{"compound": "GeSb₂Se₂Te₂", "system": "two-dimensional crystal", "method": "HSE06", "calculated widest gap near the Fermi level [eV]": 0.659, "calculated gap between filled and empty levels [eV]": 0.659}
{"compound": "kesterite-type SnZnCu₂S₄", "method": "PBEsol", "remark": "doubtful: the result may have an error that comes from the set-up or the analysis", "calculated widest gap near the Fermi level [eV]": 0.218}
{"compound": "TiSiC2", "space_group": "P3m1", "method": "PBE", "calculated widest gap near the Fermi level [eV]": 0.739, "calculated gap between filled and empty levels [eV]": 0.739}
{"compound": "Al5P2As3", "space_group": "R3m", "system": "neutral Li interstitial, 40-atom cell", "method": "PBEsol", "calculated widest gap near the Fermi level [eV]": 1.123, "calculated gap between filled and empty levels [eV]": 0.000}
{"compound": "orthorhombic Mg₃B₂O₆", "space_group": "Pnnm, no. 58", "system": "neutral magnesium vacancy (site 1 of 2), 44-site supercell", "method": "PBEsol", "calculated widest gap near the Fermi level [eV]": 5.092, "calculated gap between filled and empty levels [eV]": 0.000}
{"compound": "dolomite (MgCaC₂O₆)", "method": "r2SCAN", "calculated widest gap near the Fermi level [eV]": 5.787, "calculated gap between filled and empty levels [eV]": 5.787}
{"compound": "monoclinic BiSbSeTe₂", "space_group": "Cm, no. 8", "method": "r2SCAN+rVV10", "calculated widest gap near the Fermi level [eV]": 0.294, "calculated gap between filled and empty levels [eV]": 0.294}
{"compound": "Ca4P2O", "space_group": "Fmmm", "system": "F substituting for O, under +1.5% of biaxial strain in the (110) plane (on the ordered crystal's own axes), 1 in 5", "method": "r2SCAN+D3(BJ)", "remark": "doubtful", "calculated widest gap near the Fermi level [eV]": 1.687, "calculated gap between filled and empty levels [eV]": 0.000}
{"compound": "HfTiZr2O8", "space_group": "I-42m", "system": "V substituting for Hf, 1 in 5", "method": "HSEsol", "calculated widest gap near the Fermi level [eV]": 3.316, "calculated gap between filled and empty levels [eV]": 3.316, "net spin moment of the cell [μB]": 1, "largest spin moment on one atom [μB]": 0.926}
{"compound": "rhombohedral SnPbSTe", "space_group": "R3m, no. 160", "system": "silver incorporated on the lead sublattice, sublattice concentration 1/7", "method": "LDA", "calculated widest gap near the Fermi level [eV]": 0.336, "calculated gap between filled and empty levels [eV]": 0.000}
{"compound": "monoclinic SnSi₂Ge₃", "space_group": "Cm, no. 8", "method": "HSEsol", "calculated widest gap near the Fermi level [eV]": 0.610, "calculated gap between filled and empty levels [eV]": 0.610}
{"compound": "tetragonal Bi₂O₂Se", "space_group": "I4/mmm, no. 139", "method": "PBE", "calculated widest gap near the Fermi level [eV]": 0.530, "calculated gap between filled and empty levels [eV]": 0.530}
{"compound": "rhombohedral AlYLa₂O₆", "space_group": "R3̄, no. 148", "method": "PBE0@PBE", "calculated widest gap near the Fermi level [eV]": 7.954, "calculated gap between filled and empty levels [eV]": 7.954}
{"compound": "tetragonal ZnO", "space_group": "P4₂/mnm, no. 136", "method": "PBE+D3(BJ)", "calculated widest gap near the Fermi level [eV]": 0.798, "calculated gap between filled and empty levels [eV]": 0.798, "observed": "ZnO (phase not stated): band gap 3.2 eV (probably optical gap)"}
{"compound": "trigonal Ga₂In₂S₃Se", "space_group": "P3m1, no. 156", "system": "chlorine incorporated on the sulfur sublattice (site 3 of 3), sublattice concentration 1/12", "method": "PBE+D3(BJ)", "calculated widest gap near the Fermi level [eV]": 0.630, "calculated gap between filled and empty levels [eV]": 0.000}
{"compound": "W3MoS8", "space_group": "Pmm2", "method": "r2SCAN+D3(BJ)", "calculated widest gap near the Fermi level [eV]": 1.026, "calculated gap between filled and empty levels [eV]": 1.026, "observed": "Mo0.25W0.75S2 (alloy, P63/mmc): optical gap 1.9 eV (1 layer, reflectance contrast at room temperature)"}